{"formula": "Ba3Rh8O16", "sg": "P-4m2", "xc": "r2SCAN", "magnetic moment per atom [μB per atom]": 0.00}
{"formula": "triclinic Li2C2O4·8H2O", "sg": "P-1", "xc": "r2SCAN+rVV10", "shear elastic modulus [GPa]": 13.1, "modulus of elasticity [GPa]": 33.6}
{"formula": "Mn2Te2Se", "sg": "Cmcm", "xc": "r2SCAN+rVV10", "remark": "the magnetic order is undecided", "magnetic moment per atom [μB per atom]": 0.00}
{"formula": "GeSi2O2", "sg": "C2", "xc": "r2SCAN", "E_f [eV/atom]": -1.75}
{"formula": "LaAuO3", "sg": "Pnma", "observed": "LaAuO3 (Pbcm): volume 15.02 Å³/atom (diffraction)", "xc": "HSE06", "mean atomic volume [Å³/atom]": 14.9}
{"formula": "triclinic Rh3Zn9As7", "sg": "P1", "case": "nonmagnetic calculation", "xc": "r2SCAN+rVV10", "mean atomic volume [Å³/atom]": 17.2}
{"formula": "monoclinic InNb3O6", "sg": "P21/c", "xc": "r2SCAN", "ρ [g cm⁻³]": 5.96, "signed distance to the hull of all other phases (positive above) [meV atom⁻¹]": 45, "cohesive energy [eV/atom]": 6.34, "total density of states (TDOS) at E_F [per eV per atom]": 0.03}
{"formula": "triclinic NiPd2O5", "sg": "P-1", "xc": "r2SCAN+U", "E_f [eV/atom]": -0.70}
{"formula": "monoclinic Mn2Au3Si", "sg": "P21/m", "xc": "r2SCAN", "E_f [eV/atom]": -0.19}
{"formula": "monoclinic GaTi2TaO8", "sg": "P2/m", "xc": "r2SCANh", "calculated smallest direct band-gap energy E_g,dir [eV]": 3.54, "calculated band gap with SOC [eV]": 3.54, "signed distance to the hull of all other phases (positive above) [meV atom⁻¹]": 23}
{"formula": "orthorhombic Sr2RuO5", "sg": "Pnma", "case": "(001) facet", "xc": "r2SCAN", "E_surf [J/m²]": 0.57}
{"formula": "tetragonal CsCeMnCl7", "sg": "P42/mmc", "xc": "a test of r2SCAN+U's magnetic order (no splitting calculated)", "remark": "not an altermagnet", "HSE06 mean altermagnetic band splitting [eV]": 0.000}
{"formula": "FeNi3Ge4", "sg": "Pm", "case": "double counting: fixed, bands: r2scan, kelvin: 600", "xc": "r2SCAN+DMFT at 600 K with a fixed double counting, paramagnetic", "E_g (DMFT, paramagnetic) [eV]": 0.0, "maximum persistent local magnetic moment along one axis in the paramagnetic state (DMFT) [μ_B]": 0.76, "maximum DMFT instantaneous local moment √⟨m_z²⟩ [μ_B]": 1.84}
{"formula": "orthorhombic Hf5Nb3", "sg": "Pmma", "xc": "r2SCAN", "E_f [eV/atom]": 0.01}
{"formula": "FeSn2", "sg": "I4/mcm", "case": "(112) surface", "xc": "r2SCAN", "E_surf [J/m²]": 0.82}
{"formula": "tetragonal Co2Pd3ZnAl3", "sg": "I4mm", "case": "double counting: fixed, bands: pbesol, kelvin: 600", "xc": "PBEsol+DMFT at 600 K with a fixed double counting", "share of the density of states projected onto magnetic ions at the poorer gap edge in dynamical mean-field theory (0 if there is no gap or a wide band sets it) [%]": 0.00}